According to r2SCAN+U, cubic BaFeO₃ [Pm3̄m] has a total magnetic moment per atom of 0.8 μB/atom. Experiment gives it a saturation moment per atom of 0.7 μB (cubic perovskite, powder, in a saturating field, magnetisation).